Simulation summary

cubic CaCl₂ [Fm3̄m, #225], biaxially strained by +2% in the (001) plane / AM05 / calculated E_gap: 4.73 eV [experiment: unstrained CaCl2 (Pnnm): band gap = 10.5 eV (single crystal, XPS and quantum yield)]
tetragonal MgK₂H₄ [I4/mmm, #139], biaxially strained by +3.6% in the (001) plane / PBEsol / calculated E_gap: 3.23 eV
cubic Fe [Fm3̄m, #225] / r²SCAN (remark: doubtful) / mean atomic volume: 9.9 Å3/atom [experiment: volume = 11.58 Å³/atom (diffraction)]
trigonal Zn₃Hg₃SeTe₅ [P3m1, #156], biaxially strained by +1% in the (0001) plane / WC / calculated E_gap: 0.18 eV